Within r²SCAN, triclinic ZrMo₂O₅ (P1) is found to have a maximum local magnetic moment of 0.33 Bohr magnetons, a magnetic polarization J of 0.00 T and an abs((N_↑ − N_↓)/(N_↑ + N_↓)) at EF of 6 %.

Within r²SCAN+U, orthorhombic NiPd₂F₆ (Pnnm) is found to have a maximum local magnetic moment of 1.72 Bohr magnetons, a magnetic polarization J of 0.00 T and an energy gain of the FM state over the most stable alternative spin configuration of -76 meV per magnetic atom.

Within r²SCAN, monoclinic Fe₅N (P2/m) is found to have a maximum local magnetic moment of 3.13 Bohr magnetons, a magnetic polarization J of 2.38 T, an abs((N_↑ − N_↓)/(N_↑ + N_↓)) at EF of 58 % and an energy gain of the FM state over the most stable alternative spin configuration of 23 meV per magnetic atom.

cubic MnBe₂ (Fd3̄m) was studied in r²SCAN, where its maximum local magnetic moment equals 3.08 Bohr magnetons, its magnetic polarization J equals 0.00 T, its abs((N_↑ − N_↓)/(N_↑ + N_↓)) at EF equals 0.00 % and its energy gain of the FM state over the most stable alternative spin configuration equals -200 meV per magnetic atom.

monoclinic Y₂Mn₂Te₅ (Cm) was studied in r²SCAN+rVV10, where its maximum local magnetic moment equals 4.34 Bohr magnetons, its magnetic polarization J equals 0.00 T and its energy gain of the FM state over the most stable alternative spin configuration equals -170 meV per magnetic atom.

Within r²SCAN, monoclinic Fe₃Ni₈ (C2/m) is found to have a maximum local magnetic moment of 3.12 Bohr magnetons, a magnetic polarization J of 1.41 T, an abs((N_↑ − N_↓)/(N_↑ + N_↓)) at EF of 66 % and an energy gain of the FM state over the most stable alternative spin configuration of 39 meV per magnetic atom.

monoclinic Ba₃Mn₃O₇ (Cc) was studied in HSE, where its maximum local magnetic moment equals 3.81 Bohr magnetons, its magnetic polarization J equals 0.00 T and its energy gain of the FM state over the most stable alternative spin configuration equals -69 meV per magnetic atom.

tetragonal Co₂N (P4̄m2) was studied in r²SCAN, where its maximum local magnetic moment equals 1.38 Bohr magnetons, its magnetic polarization J equals 1.15 T, its abs((N_↑ − N_↓)/(N_↑ + N_↓)) at EF equals 79 % and its energy gain of the FM state over the most stable alternative spin configuration equals 25 meV per magnetic atom.

monoclinic Cu₂Al₂O₅ (P2/c) was studied in r²SCAN, where its maximum local magnetic moment equals 0.60 Bohr magnetons, its magnetic polarization J equals 0.00 T and its energy gain of the FM state over the most stable alternative spin configuration equals -43 meV per magnetic atom.

Within r²SCAN, HfFe (Pm-3m) is found to have a maximum local magnetic moment of 0.92 Bohr magnetons, a magnetic polarization J of 0.00 T, an abs((N_↑ − N_↓)/(N_↑ + N_↓)) at EF of 0.00 % and an energy gain of the FM state over the most stable alternative spin configuration of -13.6 meV per magnetic atom.

AlCrGeSe5 (C2/m) was studied in r²SCAN+rVV10 (remark: the magnetic order is undecided), where its maximum local magnetic moment equals 2.93 Bohr magnetons, its magnetic polarization J equals 0.00 T and its energy gain of the FM state over the most stable alternative spin configuration equals -1 meV per magnetic atom.

Within r²SCAN, tetragonal CsMn₂P₂ (I4/mmm) is found to have a maximum local magnetic moment of 3.50 Bohr magnetons, a magnetic polarization J of 0.00 T, an abs((N_↑ − N_↓)/(N_↑ + N_↓)) at EF of 0.00 % and an energy gain of the FM state over the most stable alternative spin configuration of -259 meV per magnetic atom. In the lab, it shows an ordered moment of 2.94 μB (for Mn, at 3.5 K, by neutron diffraction, on a powder).

trigonal CoHf₂Se₆ (P3̄m1) was studied in r²SCAN+rVV10 (remark: the magnetic order is undecided), where its maximum local magnetic moment equals 0.14 Bohr magnetons, its magnetic polarization J equals 0.01 T, its abs((N_↑ − N_↓)/(N_↑ + N_↓)) at EF equals 6 % and its energy gain of the FM state over the most stable alternative spin configuration equals 0.0 meV per magnetic atom.

tetragonal Cr₂Ge (I4/mcm) was studied in r²SCAN, where its maximum local magnetic moment equals 3.19 Bohr magnetons, its magnetic polarization J equals 0.00 T, its abs((N_↑ − N_↓)/(N_↑ + N_↓)) at EF equals 0.00 % and its energy gain of the FM state over the most stable alternative spin configuration equals -405 meV per magnetic atom.

Within r²SCAN+rVV10, rhombohedral Ni₃GeS₅ (R3̄m) is found to have a maximum local magnetic moment of 1.37 Bohr magnetons.

MgMn2Rh2P4 (P21/m) was studied in r²SCAN+rVV10, where its maximum local magnetic moment equals 3.22 Bohr magnetons, its magnetic polarization J equals 0.00 T, its abs((N_↑ − N_↓)/(N_↑ + N_↓)) at EF equals 0.00 % and its energy gain of the FM state over the most stable alternative spin configuration equals -47 meV per magnetic atom.